Computed values

orthorhombic lithium manganate(V) (Li$_{3}$MnO$_{4}$) (Pmn2$_{1}$); DFT-HSE06; maximum on-site magnetic moment: 1.57 μ_B; spontaneous magnetization: 0.00 T; E(lowest non-FM order) − E(FM): 0.0 meV per magnetic atom
rhombohedral intermetallic Ta$_{6}$Co$_{6}$Al (R$\bar{3}$m); DFT-r2SCAN (remark: the magnetic order is undecided); maximum on-site magnetic moment: 0.77 μ_B; spontaneous magnetization: 0.00 T; magnitude of the spin polarization at the Fermi level: 0.00 %; E(lowest non-FM order) − E(FM): -2 meV per magnetic atom
monoclinic PdRuMoO$_{6}$ (palladium ruthenium molybdenum oxide) (C2/c); DFT-r2SCAN; maximum on-site magnetic moment: 0.91 μ_B; spontaneous magnetization: 0.00 T
Co15Ni2Pd (P-31m); DFT-r2SCAN; maximum on-site magnetic moment: 2.06 μ_B; spontaneous magnetization: 1.73 T; magnitude of the spin polarization at the Fermi level: 67 %; E(lowest non-FM order) − E(FM): 53 meV per magnetic atom
Nb2Fe3Zn (P63/mmc); DFT-r2SCAN; maximum on-site magnetic moment: 2.39 μ_B; spontaneous magnetization: 0.00 T; magnitude of the spin polarization at the Fermi level: 0.00 %; E(lowest non-FM order) − E(FM): -57 meV per magnetic atom
tetragonal intermetallic Mn$_{4}$Fe (I4/m); DFT-r2SCAN; maximum on-site magnetic moment: 3.36 μ_B; spontaneous magnetization: 0.00 T; magnitude of the spin polarization at the Fermi level: 0.00 %; E(lowest non-FM order) − E(FM): -193 meV per magnetic atom
triclinic Cu$_{2}$TiO$_{6}$Se (P$\bar{1}$); r2SCAN+rVV10; maximum on-site magnetic moment: 0.66 μ_B; spontaneous magnetization: 0.00 T; E(lowest non-FM order) − E(FM): -8 meV per magnetic atom
Bi2VTe5 (P4/mmm); r2SCAN+rVV10; maximum on-site magnetic moment: 2.57 μ_B; spontaneous magnetization: 0.14 T; magnitude of the spin polarization at the Fermi level: 8 %; E(lowest non-FM order) − E(FM): 39 meV per magnetic atom
rhombohedral ReMnGe$_{2}$ (rhenium manganese germanide) (R3); DFT-r2SCAN; maximum on-site magnetic moment: 3.41 μ_B; spontaneous magnetization: 0.00 T; magnitude of the spin polarization at the Fermi level: 0.00 %; E(lowest non-FM order) − E(FM): -40 meV per magnetic atom
Gd2Zn2O5 (Pm); DFT-r2SCAN (remark: the magnetic order is undecided); maximum on-site magnetic moment: 6.85 μ_B; spontaneous magnetization: 0.17 T; E(lowest non-FM order) − E(FM): -4 meV per magnetic atom
monoclinic Cu$_{3}$ZrO$_{5}$ (copper zirconium oxide) (P2$_{1}$/c); DFT-r2SCAN; maximum on-site magnetic moment: 0.59 μ_B; spontaneous magnetization: 0.00 T; E(lowest non-FM order) − E(FM): -76 meV per magnetic atom
monoclinic NiFeHfO$_{5}$ (nickel iron hafnium oxide) (P2$_{1}$/c); r2SCAN+U; maximum on-site magnetic moment: 3.87 μ_B; spontaneous magnetization: 0.00 T; E(lowest non-FM order) − E(FM): -62 meV per magnetic atom
V7Si4Se18 (C2/m); r2SCAN+rVV10 (remark: the magnetic order is undecided); maximum on-site magnetic moment: 2.20 μ_B; spontaneous magnetization: 0.16 T; E(lowest non-FM order) − E(FM): -1 meV per magnetic atom
monoclinic Ti$_{5}$As$_{2}$ (titanium arsenide) (C2/m); r2SCAN+rVV10 (remark: the magnetic order is undecided); maximum on-site magnetic moment: 0.82 μ_B; spontaneous magnetization: 0.00 T; magnitude of the spin polarization at the Fermi level: 0.00 %; E(lowest non-FM order) − E(FM): -1 meV per magnetic atom
orthorhombic MgNb$_{2}$RuSe$_{6}$ (magnesium niobium ruthenium selenide) (Pmn2$_{1}$); r2SCAN+rVV10 (remark: the magnetic order is undecided); maximum on-site magnetic moment: 0.13 μ_B; spontaneous magnetization: 0.00 T; magnitude of the spin polarization at the Fermi level: 1 %; E(lowest non-FM order) − E(FM): 2 meV per magnetic atom
monoclinic Ba$_{3}$ScInN$_{4}$ (barium scandium indium nitride) (P2$_{1}$/m); DFT-r2SCAN; maximum on-site magnetic moment: 0.26 μ_B; spontaneous magnetization: 0.00 T; magnitude of the spin polarization at the Fermi level: 0.00 %; E(lowest non-FM order) − E(FM): -50 meV per magnetic atom
SrTi2H6 (P-1); DFT-r2SCAN; maximum on-site magnetic moment: 0.36 μ_B; spontaneous magnetization: 0.00 T; magnitude of the spin polarization at the Fermi level: 0.00 %; E(lowest non-FM order) − E(FM): -6 meV per magnetic atom
tetragonal Fe$_{10}$Li$_{9}$Se$_{12}$S$_{8}$ (I$\bar{4}$); r2SCAN+rVV10 (remark: the magnetic order is undecided); maximum on-site magnetic moment: 3.44 μ_B; spontaneous magnetization: 0.00 T; magnitude of the spin polarization at the Fermi level: 3 %; E(lowest non-FM order) − E(FM): -445 meV per magnetic atom
La4MgTi3O12 (P-1); r2SCAN+U (remark: the magnetic order is undecided); maximum on-site magnetic moment: 0.65 μ_B; spontaneous magnetization: 0.09 T; E(lowest non-FM order) − E(FM): 1 meV per magnetic atom
trigonal Ba$_{3}$YN$_{3}$ (barium yttrium nitride) (P$\bar{3}$); DFT-r2SCAN (remark: the magnetic order is undecided); maximum on-site magnetic moment: 0.24 μ_B; spontaneous magnetization: 0.01 T; magnitude of the spin polarization at the Fermi level: 33 %; E(lowest non-FM order) − E(FM): 0.0 meV per magnetic atom
cubic intermetallic Mn$_{3}$Cu (Pm$\bar{3}$m); DFT-r2SCAN; maximum on-site magnetic moment: 3.74 μ_B; spontaneous magnetization: 0.00 T; magnitude of the spin polarization at the Fermi level: 0.00 %; E(lowest non-FM order) − E(FM): -132 meV per magnetic atom
trigonal Fe$_{2}$TcO$_{5}$ (iron technetium oxide) (P$\bar{3}$c1); r2SCAN+U; maximum on-site magnetic moment: 3.94 μ_B; spontaneous magnetization: 0.00 T
hexagonal intermetallic Ti$_{2}$Mn$_{3}$Ga (P6$_{3}$/mmc); DFT-r2SCAN (remark: the magnetic order is undecided); maximum on-site magnetic moment: 2.94 μ_B; spontaneous magnetization: 0.00 T; magnitude of the spin polarization at the Fermi level: 0.00 %
K2NiF4-type NiLa$_{2}$O$_{4}$; DFT-r2SCAN; maximum on-site magnetic moment: 1.50 μ_B; spontaneous magnetization: 0.00 T; E(lowest non-FM order) − E(FM): -208 meV per magnetic atom [observed: NiLa2O4 (P42/ncm): ordered moment = 1.7 μB (for Ni, roughly)]